Q: What does HSE give for HfLaNbO₆ (P-31c, #163) (+0.5% biaxial strain parallel to (0001))?
A: The calculated minimum direct band gap is 5.387 eV.

Task: estimate the HSE result for ordered Sc₀.₅In₀.₅N (Amm2, #38).
Answer: calculated minimum direct band gap 2.211 eV

Measurements on GaP (phase not stated) find a smallest direct gap of 2.77 eV (4 K).
Task: estimate the GGA-PBEsol result for GaP (P42/mnm).
Answer: calculated minimum direct band gap 1.276 eV

Q: What does evGW@r²SCAN give for CaAl2As2 (R-3m)?
A: The calculated minimum direct band gap is 1.965 eV.

Q: What does r²SCAN give for H₂Rb₂Te (C2/c, #15) (-0.8% biaxial strain parallel to (100))?
A: The calculated minimum direct band gap is 3.345 eV.

Q: What does HSE give for GeIKO₆ (P312, #149) (ε_[1-100] = +1.2%, uniaxial)?
A: The calculated minimum direct band gap is 4.808 eV, the strain-induced change in total energy is 1.068 meV/atom and the axial stress under uniaxial loading (tensile positive) is 1.945 GPa.

Q: What does r²SCANh give for KLi2BP2 (I4/mmm)?
A: The calculated minimum direct band gap is 2.470 eV.

Q: What does r²SCAN0 give for ordered Ge₀.₂₅Si₀.₇₅ (Cmcm, #63)?
A: The calculated minimum direct band gap is 1.900 eV.

Task: estimate the r²SCAN+rVV10 result for NaIn3P2Te2 (P-4m2) (-3% biaxial strain in the (001) plane, other dimensions held).
Answer: calculated minimum direct band gap 1.048 eV

Task: estimate the HSE result for Cs₃NbO₄ (Imm2, #44).
Answer: calculated minimum direct band gap 4.974 eV

As measured, unstrained SiC (cubic, F-43m) has a smallest direct gap of 6.0 eV (300 K).
Task: estimate the HSE result for 4H-silicon carbide (-1.5% biaxial strain parallel to (11-20)).
Answer: calculated minimum direct band gap 4.410 eV

Q: What does WC give for O₈Sn₃Zr (Pmmm, #47)?
A: The calculated minimum direct band gap is 1.280 eV.

Q: What does HISS+SOC give for zirconium monogermanide (ZrGe) (F-43m, #216)?
A: The calculated minimum direct band gap is 0.665 eV.

Q: What does PBE0 give for HfO₆Pd₂ (P-31m, #162)?
A: The calculated minimum direct band gap is 3.458 eV.

Q: What does HISS give for Cd2Sn2As2BiSb (C2) (at 0.5 GPa)?
A: The calculated minimum direct band gap is 0.260 eV.

Task: estimate the r²SCAN result for Cl₃Cs (R-3m, #166) (in the unit cell of CsBr₃).
Answer: calculated minimum direct band gap 2.889 eV

Task: estimate the TASK result for LiRhS₂ (P-3m1, #164) (strained +1.5% in shear between [0001] and [1-100]).
Answer: calculated minimum direct band gap 1.478 eV

When CuBr (F-43m) at ambient pressure is measured, the optical gap is 2.96 eV (Z1).
Task: estimate the HSE result for gamma-CuBr (F-43m) (at 1.5 GPa).
Answer: calculated minimum direct band gap 2.163 eV

Task: estimate the LDA+U result for titanium orthosilicate (TiSiO₄) (Cmmm, #65) (at 20 GPa).
Answer: calculated minimum direct band gap 1.424 eV

Q: What does PBEsol0 give for ordered Mg₀.₅Cd₀.₅Te (P-4m2, #115)?
A: The calculated minimum direct band gap is 2.832 eV.

Q: What does DD-r²SCANH give for Cl₆GeK₂Zn (R3, #146)?
A: The calculated minimum direct band gap is 6.979 eV.

Task: estimate the HSE result for MgPb2S2Se (Immm).
Answer: calculated minimum direct band gap 1.867 eV

In the lab, In0.5Al0.5P (alloy, F-43m) shows a smallest direct gap of 2.61 eV (film, 6e+17 carriers per cm³, p-type cladding layer in laser structure, photoreflectance).
Q: What does DD-r²SCANH give for ordered In₀.₅Al₀.₅P (P3m1, #156) (at 4 GPa)?
A: The calculated minimum direct band gap is 2.799 eV.

Q: What does PBE0 give for GaAl3AsSb3 (Amm2) (at 4 GPa)?
A: The calculated minimum direct band gap is 1.328 eV.

As measured, InSbSe3 (Pnma) has a band gap of 0.92 eV (optical measurement).
Task: estimate the vdW-DF-cx result for InSbSe₃ (P2₁/m, #11).
Answer: calculated minimum direct band gap 0.931 eV

In experiments on Ba2BiO6Ta (R-3), the band gap is 3.2 eV (film, 40 nm, optical absorption).
Task: estimate the HSE result for Ba₂BiO₆Ta (R-3, #148) (remark: doubtful: the cells may differ in a second way, such as a distortion that only some of them made, so their differences needn't come from the stated change).
Answer: calculated minimum direct band gap 3.645 eV

Q: What does DD-r²SCANH give for CdMgO₃Zn (P3m1, #156)?
A: The calculated minimum direct band gap is 2.299 eV.

Q: What does PBEsol+D3 give for Zn5S4Te (I-4m2)?
A: The calculated minimum direct band gap is 1.381 eV.

Q: What does HSE give for Fr₂H₆Pd (Fm-3m, #225) (at 3 GPa)?
A: The calculated minimum direct band gap is 4.176 eV.

Task: estimate the TM result for magnesium metavanadate (MgV₂O₆) (C2/m, #12) (remark: doubtful: the cells may differ in a second way, such as a distortion that only some of them made, so their differences needn't come from the stated change).
Answer: calculated minimum direct band gap 2.793 eV

Task: estimate the HSE result for Ca₃Hf₂O₇ (I4/mmm, #139).
Answer: calculated minimum direct band gap 5.508 eV

Task: estimate the r²SCAN result for O3-sodium cobalt oxide (+2% (0001) biaxial strain, out-of-plane dimension fixed).
Answer: calculated minimum direct band gap 1.758 eV